Simulation summary

1. Mg6ZnS7 (I-4m2): LDA enthalpy of formation -1.4 eV per atom
2. Pb3HfTi2O9 (Pmm2): BLYP (remark: doubtful: it includes the strain energy of another functional's geometry) enthalpy of formation -2.4 eV per atom
3. SnGe (I-4m2), -1% uniaxial strain along [110]: PBEsol avg. transverse strain ε_T 0.260 %
4. rock-salt PbTe (Fm-3m), +1% biaxial strain in the (001) plane: GFN1-xTB (tight binding) mean atomic volume 31 Å3/atom; vs expt.: unstrained PbTe (Fm-3m): volume = 29.18 Å³/atom (diffraction)
5. Y₂PdInSi₄ (P4/mmm): PET-OMAD-S (machine-learned potential) (remark: without LO-TO splitting) ω_max(Γ) 301 cm^-1
6. CdZnTe2 (P3m1), -0.8% biaxial strain in the (0001) plane: PET-OMat-S (machine-learned potential) mean atomic volume 32 Å3/atom
7. Sc₄CN₃ (Pm3̄m): PET-OMat-S (machine-learned potential) B_0 180 GPa
8. BiSb₃Se₂Te₄ (Pm): r²SCAN (remark: doubtful: it includes the strain energy of another functional's geometry) enthalpy of formation -0.2 eV per atom
9. WNbMo₂ (Imm2): PBE DOS near E_F (about ±0.2 eV) 0.467 states/eV per atom, mean Fermi speed 7.571 10⁵ m/s
10. FeCo (Pm3̄m), in the TiCo lattice: SCAN maximum local spin moment 3.150 Bohr magnetons; vs expt.: unstrained Fe0.5Co0.5 (B2, Pm-3m): ordered moment = 3 μB (for Fe, ordered alloy, approximate value, polarised neutron diffraction)
11. L12 Cu₃Ag (Pm3̄m), (001) in-plane biaxial strain of +1%: PBEsol DOS near E_F (about ±0.2 eV) 0.277 states/eV per atom, energy relative to the unstrained structure 1.054 meV per atom, mean in-plane normal stress in the tension-positive convention 1.242 GPa
12. TiMoN2 (P-3m1), at 7.5 GPa: AM05 mean atomic volume 9 Å3/atom
13. karrooite (MgTi2O5) (Cmcm), -2% biaxial strain in the (100) plane: SCAN (remark: doubtful) conduction-band effective mass 1.88 m_0
14. Co3Ni2Si10 (C2/m): r²SCAN mean atomic volume 13 Å3/atom
15. Cd₄ZnS₃Se₂ (R3m): r²SCAN calculated band-gap energy 1.0 eV
16. Li₄MnVO₆ (C2/c): PBE+U a 5.058 Å, b lattice parameter 8.711 Å, cell parameter along the c axis 9.707 Å, interaxial angle β in the conventional cell 99.20 °
17. Mn2SnS4 (Cmmm), -1.2% biaxial strain in the (001) plane: PBEsol maximum local spin moment 4.035 Bohr magnetons, energy relative to the unstrained structure 2.108 meV per atom, mean in-plane normal stress in the tension-positive convention -1.364 GPa
18. ordered Sn₀.₃₇₅Si₀.₆₂₅ (Cmm2): HSEsol calculated E_g^dir 0.247 eV
19. LuSbAs (C2), uniaxial [010] strain of -1.5%: PBEsol calculated band-gap energy 0.0 eV
20. KCrF₄ (Fd3̄m): PBE+U a 10.86 Å
21. Ba2ZrTiO6 (P4mm): PBEsol enthalpy of formation -3.3 eV per atom
22. ordered Si₀.₅Ge₀.₅ (Amm2), under biaxial strain of +2.4% in the (100) plane, other dimensions fixed: PBE0 calculated E_g^dir 1.628 eV
23. Al4As3Sb (R3m): LDA mean atomic volume 24 Å3/atom
24. ordered Na₀.₂₅Li₁.₇₅O (P4̄3m): PBE+D2 conduction-band effective mass 0.78 m_0
25. KAuS₅ (Ibam), +1.2% [010]/[001] shear strain: PBE calculated E_g^dir 1.814 eV
26. In4Ga3As3Sb4 (Cm), at 1.5 GPa: PET-MAD-S 1.6 (machine-learned potential) mean atomic volume 29 Å3/atom
27. In₅AlSb₆ (P4̄m2), P = 6 GPa: PBEsol hole conductivity effective mass (directional harmonic mean) 0.082 m_0
28. InGa₃Al₂P₆ (R3): PET-MAD-S 1.6+D3(BJ) (machine-learned potential) enthalpy of formation -0.5 eV per atom
29. Ru₂Co₃Cu₅ (P6̄m2), (101̄0) in-plane biaxial strain of +2%: LDA DOS near E_F (about ±0.2 eV) 0.934 states/eV per atom, spin polarization near the Fermi level -13.19 %, maximum local spin moment 1.244 Bohr magnetons
30. CaBi2O4 (Imma): PBE mass density 7.095 g/cc, average distance from each atom to its closest neighbor 2.311 Å, a 6.947 Å, b lattice parameter 7.109 Å, cell parameter along the c axis 9.896 Å, minimum distance from Bi to any other atom 2.255 Å
31. Hg4Se3Te (P3m1): Stillinger-Weber (force field) B_0 48 GPa
32. CsCl-type RhAl: PBE enthalpy of formation -1.1 eV per atom; vs expt.: formation enthalpy = -212.7 kJ/mol (powder, direct synthesis calorimetry)